Calculated properties

* Ba2CuF6 (space group Cmce): DFT-r2SCAN volume 15.2 Å³ per atom [measured: volume = 15.09 Å³/atom (diffraction)]
* chalcopyrite zinc tin phosphide (space group I-42d): DFT-PBE formation energy -0.21 eV per atom [measured: formation enthalpy = -86.6 kJ/mol]
* Li(NH3)Br (space group P2_1/m): r2SCAN+rVV10 calculated band gap of a free layer 4.68 eV
* RbFeTi3O8 (space group Cm): r2SCAN+U formation energy -2.87 eV per atom
* BaZn2BiP (space group Pnma): DFT-HSE06 calculated least direct gap 0.14 eV
* ScSbO4 (space group Cmmm): DFT-r2SCAN volume 11.9 Å³ per atom
* CuNiO2 (space group P3_121): DFT-r2SCAN density 6.84 g/cm³, energy above competing phases 47 meV/atom, cohesive energy 4.47 eV/atom
* CoBeB (space group Pna2_1): DFT-r2SCAN volume 7.7 Å³ per atom
* Zr2ZnGa7 (space group Imm2), spin-restricted: DFT-PBE shear modulus 37 GPa, Young's modulus 96 GPa
* KNa3WO5 (space group C2/m): r2SCAN+rVV10 shear modulus 26 GPa, Young's modulus 68 GPa
* Cs2H2S3O11 (space group C2): DFT-HSE06 calculated band gap 7.29 eV
* MnAl2Te4 (space group Amm2): DFT-r2SCAN largest atomic moment 4.34 μB, magnetisation 0.00 T, lead of parallel spins over the best other order -41.3 meV per magnetic atom
* Na2CuInF7 (space group Imma): DFT-r2SCAN density 4.03 g/cm³, energy above competing phases 12 meV/atom, cohesive energy 3.95 eV/atom
* KPF6 (potassium hexafluorophosphate) (space group R-3): r2SCAN+rVV10 bulk modulus 28 GPa [measured: KPF6 (phase not stated): bulk modulus = 15 GPa]
* CuSe2Br (space group P21/c): HSE06+D3 calculated least direct gap 2.00 eV, density 5.37 g/cm³, energy above competing phases -5 meV/atom
* CsTaB2O6 (space group Pmn2_1): r2SCAN+rVV10 formation energy -2.82 eV per atom
* LaZnNS (space group P6_3mc): DFT-HSE06 net magnetic moment 0.00 μB per atom
* Tl4Pb3P4S15 (space group P1): DFT-r2SCAN calculated band gap 2.50 eV
* CsTlSnBr6 (space group F-43m): HSEsol formation energy -1.10 eV per atom
* Ti3RhCu (space group I4mm): DFT-r2SCAN largest atomic moment 0.60 μB, magnetisation 0.00 T, size of the spin polarisation at Fermi level 0.0 %, lead of parallel spins over the best other order -3 meV per magnetic atom
* RbMnTe2 (space group I-4m2): r2SCAN+rVV10 net magnetic moment 1.00 μB per atom
* Ba6Mn2PdTe3O18 (space group P-3m1): r2SCAN+U calculated least direct gap 0.53 eV
* KNaGa2H6 (space group P-31c): DFT-r2SCAN density 2.11 g/cm³, energy above competing phases 30 meV/atom, cohesive energy 2.37 eV/atom
* BaFeNiSb2 (space group I-4m2): DFT-r2SCAN formation energy -0.47 eV per atom